{"formula": "LuSiGeTaO8", "sg": "#119", "xc": "SevenNet-0 (machine-learned potential)", "elastic constant C44 [GPa]": 62.13, "Poisson's ratio (Hill average)": 0.320, "longitudinal speed of sound in a polycrystal [km/s]": 6.498, "transverse speed of sound in a polycrystal [km/s]": 3.341, "elastic Debye temperature [K]": 493.5}
{"formula": "wurtzite mercury telluride", "case": "-1.5% biaxial strain in the (11-20) plane", "xc": "PBEsol", "lowest optical phonon at the zone centre (negative if imaginary) [cm⁻¹]": 15.39}
{"formula": "CoAg", "sg": "#187", "xc": "PBE", "energy of formation [eV per atom]": 0.44}
{"formula": "LaLuO3 (lanthanum lutetium oxide)", "sg": "#156", "xc": "GW (G0W0@PBE)", "remark": "doubtful: the k-points may have missed a band edge, or a crossing of bands", "theoretical band gap [eV]": 4.69, "observed": "LaLuO3 (perovskite, Pnma): optical gap = 5.6 eV"}
{"formula": "Mo6C5", "sg": "#12", "case": "+3% uniaxial strain along [100]", "xc": "PBEsol", "lattice constant a [Å]": 5.464, "lattice constant b [Å]": 9.168, "lattice constant c [Å]": 5.234, "density [g/cm³]": 8.570, "mean distance to the nearest neighbour [Å]": 2.065, "shortest distance from C to its first shell of neighbours [Å]": 1.996}
{"formula": "A7 antimony", "case": "+2% biaxial strain in the (0001) plane, other dimensions held", "xc": "CHGNet 0.3.0 (machine-learned potential)", "energy relative to the unstrained cell [meV/atom]": 0.774, "mean in-plane stress, positive in tension [GPa]": -0.199}
{"formula": "InGa2P3", "sg": "#119", "case": "+0.75% biaxial strain in the (110) plane", "xc": "HSE06@PBE", "theoretical band gap [eV]": 1.96}
{"formula": "Co6Pd", "sg": "#164", "case": "-1.5% biaxial strain in the (0001) plane", "xc": "PBEsol", "lattice constant a [Å]": 2.481, "lattice constant c [Å]": 28.46, "density [g/cm³]": 10.07, "mean distance to the nearest neighbour [Å]": 2.425, "shortest distance from Pd to its first shell of neighbours [Å]": 2.481, "longest distance from Pd to its first shell of neighbours [Å]": 2.645}
{"formula": "ordered BeSe0.25Te0.75", "sg": "#115", "xc": "PBEsol", "volume [Å³ per atom]": 20.8}
{"formula": "WMoAgAl5", "sg": "#123", "xc": "EAM (force field)", "bulk modulus [GPa]": 64}
{"formula": "VMoSe4", "case": "two-dimensional (2D) nanosheet", "xc": "vdW-DF-cx", "energy of formation [eV per atom]": -0.59}
{"formula": "face-centered cubic hafnium", "xc": "LDA+SOC", "density of states within about 0.2 eV of the Fermi level [states/eV per atom]": 1.517, "mean Fermi velocity [10⁵ m/s]": 4.607}
{"formula": "ordered Ta0.25Nb0.75Sb", "sg": "#8", "xc": "PBEsol", "remark": "doubtful: it includes the strain energy of another functional's geometry", "energy of formation [eV per atom]": -0.17}
{"formula": "wolframite-type MgWO4", "sg": "P2/c", "case": "+0.8% biaxial strain in the (100) plane", "xc": "PBEsol", "lattice constant a [Å]": 4.655, "lattice constant b [Å]": 5.727, "lattice constant c [Å]": 4.972, "density [g/cm³]": 6.819, "mean distance to the nearest neighbour [Å]": 1.885, "shortest distance from W to its first shell of neighbours [Å]": 1.805, "observed": "MgWO4 (P2/c): a = 4.689, b = 5.675, c = 4.929 Å (on the paper's own axes); unstrained MgWO4 (P2/c): density = 6.89 g/cm³"}
{"formula": "NaLiTaNbO6", "sg": "#146", "xc": "MACE-MPA-0+D3(BJ) (machine-learned potential)", "lowest optical phonon at the zone centre (negative if imaginary) [cm⁻¹]": 124.0}
{"formula": "LiZrIr2", "sg": "#225", "case": "at 2 GPa", "xc": "r²SCAN", "lattice constant a [Å]": 6.234, "density [g/cm³]": 13.23, "mean distance to the nearest neighbour [Å]": 2.700, "mean distance from the Ir site to its 8 nearest neighbours [Å]": 2.700}
{"formula": "MnNbP2", "sg": "#164", "xc": "PET-OMat-S (machine-learned potential)", "bulk modulus [GPa]": 140}
{"formula": "TiN (titanium nitride)", "case": "+3.6% biaxial strain in the (001) plane", "xc": "revPBE", "density of states within about 0.2 eV of the Fermi level [states/eV per atom]": 0.464, "mean Fermi velocity [10⁵ m/s]": 6.552}
{"formula": "cubic sodium tantalate", "sg": "#221", "xc": "PBE", "density [g/cm³]": 6.638, "mean distance to the nearest neighbour [Å]": 2.155, "lattice constant a [Å]": 3.979, "mean distance from the Na site to its 12 nearest neighbours [Å]": 2.814, "observed": "a = 3.89 Å (E2_1 (perovskite type), listed as cubic, diffraction); NaTaO3 (perovskite type, Pnma): density = 7.119 g/cm³ (X-ray cell volume)"}
{"formula": "MoSSe", "case": "two-dimensional (2D) nanosheet, +2% biaxial strain in its plane", "xc": "r²SCAN", "ionization potential [eV]": 5.73}
{"formula": "LuY2Ni3Sb3", "sg": "#156", "case": "+1% uniaxial strain along [11-20]", "xc": "PET-MAD-S 1.6+D3(BJ) (machine-learned potential)", "energy relative to the unstrained cell [meV/atom]": 0.833, "uniaxial stress, positive in tension [GPa]": 1.374}
{"formula": "InGa2AlP4", "sg": "Amm2", "case": "-3% biaxial strain in the (100) plane", "xc": "PBEsol", "lowest optical phonon at the zone centre (negative if imaginary) [cm⁻¹]": 53.88}
{"formula": "ZrTi3V2N6", "sg": "Pmm2", "xc": "PBEsol", "density of states within about 0.4 eV of the Fermi level [states/eV per atom]": 0.574}
{"formula": "WHfTe4", "case": "sheet, +1.5% biaxial strain in its plane", "xc": "PBE", "energy relative to the unstrained cell [meV/atom]": 4.182, "mean in-plane stress, positive in tension [N/m]": 1.105}
{"formula": "delafossite silver indium oxide", "sg": "#166", "xc": "r²SCAN", "remark": "without LO-TO splitting", "top optical phonon [cm⁻¹]": 610, "observed": "highest zone-centre phonon = 614 cm⁻¹ (3-layer polytype, powder, Raman)"}
{"formula": "Al2TeSe", "sg": "R3m", "xc": "rev-vdW-DF2", "lowest optical phonon at the zone centre (negative if imaginary) [cm⁻¹]": 56.25}
{"formula": "AlB3As4", "sg": "#215", "case": "-4.5% biaxial strain in the (001) plane, other dimensions held", "xc": "RPBE+D3", "mean electron mass [electron masses]": 0.31}
{"formula": "MgY4ScFe2", "sg": "#166", "xc": "optB88-vdW", "density of states within about 0.2 eV of the Fermi level [states/eV per atom]": 1.641, "spin polarisation near the Fermi level [%]": -44.51, "largest spin moment on one atom [μB]": 2.228}
{"formula": "La2Y2N3F3", "sg": "#6", "case": "+1.6% uniaxial strain along [001], other dimensions held", "xc": "SevenNet-0 (machine-learned potential)", "energy relative to the unstrained cell [meV/atom]": 1.543, "uniaxial stress, positive in tension [GPa]": 1.747}
{"formula": "rhombohedral lanthanum ferrite", "sg": "#167", "case": "spins alternating (0001) planes", "xc": "PBE", "volume [Å³ per atom]": 12.4, "observed": "LaFeO3 (Pnma): volume = 12.11 Å³/atom (diffraction)"}
{"formula": "Heusler LuAu2In", "case": "+3% biaxial strain in the (001) plane", "xc": "MS2", "density of states within about 0.2 eV of the Fermi level [states/eV per atom]": 0.388, "mean Fermi velocity [10⁵ m/s]": 8.657}
{"formula": "Zr2TiN3", "sg": "#11", "case": "-2% biaxial strain in the (010) plane", "xc": "r²SCAN", "density of states within about 0.4 eV of the Fermi level [states/eV per atom]": 0.339}